Calculated properties

r²SCAN+rVV10 gives tetragonal Tl$_{2}$BeSnS$_{4}$ (I-4, No. 82) a calculated band-gap energy of 2.06 eV.
HSE06 hybrid DFT gives ZnCoGeO4 (Cmcm) a calculated band-gap energy of 2.76 eV.
HSE06 hybrid DFT predicts that monoclinic KLYF (P2$_{1}$/c, No. 14) has a calculated band-gap energy of 9.44 eV.
HSE06 hybrid DFT predicts that tetragonal SrMgBiH (P4/nmm, No. 129) has a calculated band-gap energy of 0.90 eV.
HSE06 hybrid DFT gives C6H4Ag2N2O5 (P21/c) a calculated band-gap energy of 2.90 eV.
r²SCAN+U+rVV10 gives trigonal ordered K$_{0.5}$Na$_{0.5}$FeBr$_{4}$ (P-3, No. 147) a calculated band-gap energy of 2.29 eV.
HSE06 hybrid DFT gives orthorhombic Li$_{2}$PoO$_{3}$ (Cmme, No. 67) a calculated band-gap energy of 3.93 eV.
r2SCAN meta-GGA gives rhombohedral BaMg$_{2}$Zn$_{4}$Al (R-3m, No. 166) a calculated band-gap energy of 0.00 eV.
GW (G0W0 from r²SCAN) gives tellurite (tellurium dioxide) a calculated band-gap energy of 3.75 eV. In experiments on TeO2 (Pbca), the optical gap is 3.7 eV (optical absorption).
HSE06 hybrid DFT predicts that monoclinic Ag$_{2}$Nb$_{4}$O$_{11}$ (Cc, No. 9) has a calculated band-gap energy of 3.63 eV. Experimentally, Ag2Nb4O11 (R3c) has a band gap of 3.1 eV.
HSE06 hybrid DFT gives triclinic AgPd(IO$_{3}$)$_{3}$ (P-1, No. 2) a calculated band-gap energy of 3.31 eV.
r²SCAN+rVV10 predicts that tetragonal Ag$_{5}$TeSe$_{2}$ (I4/mmm, No. 139) has a calculated band-gap energy of 0.00 eV.